Calculated properties

NbAg intermetallic (space group No. 221)
functional: LDA
mean atomic volume: 17.0 Å^3/atom

Ga5P4As (space group I-4m2), (100) surface, 5.8 Å film
functional: PBEsol
calculated direct band gap: 0.717 eV
lab value: GaP0.8As0.2 (alloy, F-43m): smallest direct gap = 2.44 eV (polycrystal, 1e+17 carriers per cm³, 300 K, electroreflectance)

CrAl₃ intermetallic (space group No. 139)
functional: PBEsol
near-Fermi-level density of states (DOS, window half-width ≈ 0.4 eV): 0.470 states/eV per atom
largest on-site spin moment: 1.789 μ_B

ScCo₄Al₈ intermetallic (space group No. 139), neutral scandium-on-cobalt antisite, 26-site supercell, all Δμ = 0 relative to the elemental phases
functional: LDA
remark: doubtful: it includes the strain energy of another functional's geometry
E_f: 1.49 eV

YPt₂Cu intermetallic (space group No. 139)
functional: MACE-MPA-0 (machine-learned potential)
remark: without LO-TO splitting
maximum zone-center phonon frequency (no LO-TO splitting): 192 cm^-1

cubic BaZrO3 (space group Pm-3m)
functional: LDA
mean atomic volume: 14.3 Å^3/atom
lab value: volume = 14.73 Å³/atom (diffraction)

CN₃Nb₂Ti₂ (space group No. 99), phosphorus replacing nitrogen (site 3 of 3), sublattice concentration 1/12
functional: PBEsol
substitution energy: 3.73 eV

zinc aluminum oxide Zn₃Al₂O₆ (space group No. 160), neutral zinc vacancy (site 2 of 3), periodic cell with 44 atoms
functional: HSE06
calculated widest band gap in the vicinity of the Fermi level: 2.668 eV
calculated E_gap (HOMO-LUMO): 0.376 eV
total spin moment per cell: 2 μ_B
largest on-site spin moment: 0.558 μ_B

Au₃Cu intermetallic (space group No. 221), niobium replacing copper, sublattice concentration 1/8
functional: HSE12
near-Fermi-level density of states (DOS, window half-width ≈ 0.4 eV): 0.348 states/eV per atom

α-PbO2-type stannic oxide (space group No. 60), cadmium replacing tin, sublattice concentration 1/8
functional: r2SCAN+D3(BJ)-ATM
calculated widest band gap in the vicinity of the Fermi level: 1.540 eV
calculated E_gap (HOMO-LUMO): 0.183 eV
lab value: SnO2 (Pbcn): band gap = 3.74 eV (film, optical transmission)

magnesium copper phosphide MgCuP (space group No. 189), (10-10) facet, 21.7 Å slab
functional: optB86b-vdW
remark: doubtful
near-Fermi-level density of states (DOS, window half-width ≈ 0.2 eV): 0.104 states/eV per atom

WTaAs3 (space group C2/m), (100) surface, 11.0 Å film
functional: r2SCAN
work function Φ: 4.95 eV

TiNb₃Co₇Cu intermetallic (space group No. 160), lithium replacing copper, sublattice concentration 1/4
functional: PBEsol
substitution energy: 0.66 eV

Co2Pd3Ni3 (space group Cm), Pt substituting for Pd (next to 2 Co, 5 Ni and 5 Pd), 1 in 9
functional: r2SCAN
cell parameter a: 10.95 Å
b-axis length: 2.655 Å
c-axis lattice parameter: 8.716 Å
average bond length at the dopant site (12 nearest neighbors): 2.660 Å
volume change per atom: 0.313 %

strontium lead tin selenide SrPb₂Sn₃Se₉ (space group No. 5)
functional: MACE-MPA-0 (machine-learned potential)
remark: doubtful: it relaxed to a cell whose proportions differ from the given one's by over 8%
K_0: 19 GPa

nickel(II) tungstate(010) slab (space group No. 13), 11.2 Å slab
functional: HSE06
remark: not the ground state
largest on-site spin moment: 1.752 μ_B